Computed values

Compound, Space group, Case, Method, Remark, Result, experimental value
Ni2Si, Pnma, -, OFR2, -, shear modulus (isotropic average) 68.5 GPa; E_iso 186 GPa; Poisson's ratio of a randomly oriented polycrystal 0.356; second-order elastic constant C11 245 GPa; second-order elastic constant C12 165 GPa; second-order elastic constant C13 160 GPa, Young's modulus 160.88 GPa
strontiofluorite (strontium fluoride), -, -, optB86b-vdW, -, zone-center TO phonon frequency 216 1/cm, zone-centre TO phonon 218 cm⁻¹
xenotime holmium orthophosphate, -, -, r²SCAN, -, bulk modulus 159 GPa, "bulk modulus 152 GPa (zircon, single crystal, 300 K, high-pressure single-crystal XRD)"
Bi2Mo2O9, P2_1/c, -, vdW-DF3-opt2, -, cell length a 11.872 Å; lattice parameter b 10.828 Å; cell parameter along the c axis 16.819 Å; crystallographic angle β 134.64 deg, -
MnP-type platinum silicide, -, -, HSEsol, -, volume 14.7 Å³ per atom, volume 14.79 Å³/atom (diffraction)
graphite (carbon), P6_3/mmc, -, BLYP, it relaxed far from the starting structure, volume 19.5 Å³ per atom, volume 8.82 Å³/atom (diffraction)
calcium tantalum oxynitride, Pmc2_1, -, optB88-vdW, -, E_form -2.70 eV per atom, -
barium nickel tantalate, P-3m1, -, r2SCAN0, -, calculated energy band gap 6.16 eV, -
RbInS2, C2/c, -, HSEsol, -, E_form -1.09 eV per atom, -
C15 YFe2, Fd-3m, -, MS2, -, volume 15.8 Å³ per atom, -
LiIO3, P63, -, RPBE, -, volume 16.0 Å³ per atom, volume 13.44 Å³/atom (diffraction)
inverse spinel copper(II) ferrite, Imma, -, r2SCAN+U, -, local spin moment on Cu 0.70 μB; local spin moment on Fe 3.94 μB, -
chromite (FeCr2O4), -, -, PBE+U, "in the listed cell's axes, as a mean over any domains of the calculated I4_1/amd structure", second-order elastic constant C11 236 GPa; second-order elastic constant C12 138 GPa; second-order elastic constant C13 138 GPa; second-order elastic constant C33 236 GPa; second-order elastic constant C44 85.8 GPa; second-order elastic constant C66 85.8 GPa, "C11 322.5 GPa (chromite, single crystal, 298 K), C12 144 GPa (chromite, spinel, single crystal, 298 K), C44 117 GPa (chromite, spinel, single crystal, 298 K)"
hexagonal Laves phase HfAl2, -, -, RPBE, -, cell length a 5.292 Å; cell parameter along the c axis 8.763 Å, "a = 5.241, c = 8.674 Å (powder X-ray diffraction)"
CsCeCdSe3, Cmcm, -, vdW-DF-cx, -, cell length a 4.362 Å; lattice parameter b 15.678 Å; cell parameter along the c axis 11.278 Å, "a = 4.388, b = 15.758, c = 11.424 Å (153 K, diffraction, on the paper's own axes)"
enargite-type copper thiophosphate, -, -, RPBE, -, volume 18.3 Å³ per atom, volume 17.52 Å³/atom (diffraction)
diantimony trioxide, Fd-3m, -, r2SCAN+D3, -, E_form -1.42 eV per atom, "formation enthalpy -1.445 eV/atom (II, octahedral, 298 K)"
Cr23C6, Fm-3m, -, DFT-LDA, -, local spin moment on Cr 0.00 μB, -
cubic potassium tantalum oxide, -, -, HSE06+D3, -, volume 12.4 Å³ per atom, "volume 12.69 Å³/atom (298 K, diffraction)"
barium manganese arsenide, I4/mmm, -, PBE0, -, volume 24.1 Å³ per atom, -
CsPbI2Br, Pnma, on the r2SCAN+rVV10 structure, G0W0 from HSE06, -, calculated energy band gap 3.30 eV, -
Heusler Pd2TiSn, Fm-3m, -, "BEEF-vdW, with its ensemble's spread", -, E_form -0.56 eV per atom, -
chalcopyrite ZGP, I-42d, -, HSE06+D3, -, ion-clamped dielectric constant 9.53, electronic permittivity 10.07 (chalcopyrite)
Co2Al5, P6_3/mmc, -, r²SCAN, -, cell length a 7.602 Å; cell parameter along the c axis 7.514 Å, "a = 7.656, c = 7.593 Å (D8_11)"
KAg2SbS3, P-1, -, PBE+D3, -, cell length a 6.685 Å; lattice parameter b 9.334 Å; cell parameter along the c axis 10.746 Å; α 90.13 deg; crystallographic angle β 93.25 deg; lattice angle γ 91.06 deg, -
α-manganese molybdate, C2/m, -, AM05, -, cell length a 10.417 Å; lattice parameter b 9.429 Å; cell parameter along the c axis 7.108 Å; crystallographic angle β 106.69 deg, "a = 10.469, b = 9.516, c = 7.143 Å (single crystal, single-crystal X-ray diffraction, on the paper's own axes)"
KV4O10, Cmcm, -, HSE06+D3, -, local spin moment on V 0.38 μB, -
Ba2BiInS5, Cmc2_1, on the r2SCAN+rVV10 structure, PBE0, -, calculated energy band gap 2.93 eV, band gap 1.55 eV
B2 TiCo, -, -, LAK, -, cell length a 3.050 Å, a = 2.991 Å
2H-aluminum nitride, -, -, BLYP, -, shear modulus (isotropic average) 128 GPa; E_iso 312 GPa; Poisson's ratio of a randomly oriented polycrystal 0.220; second-order elastic constant C11 376 GPa; second-order elastic constant C12 114 GPa; second-order elastic constant C13 82.8 GPa, "shear modulus 137 GPa (ceramic, 298 K), Young's modulus 345 GPa (hexagonal), Poisson's ratio 0.237 (isotropic average of measured elastic constants), C11 410 GPa, C12 149 GPa (wurtzite, 298 K), C13 100 GPa"
C15 NdPt2, -, -, rVV10, -, cell length a 7.887 Å, a = 7.694 Å (C15 Cu2Mg type)
Th2Se5, Pbcn, on the r2SCAN structure, LC-ωPBE, -, calculated minimum direct band gap 5.30 eV, -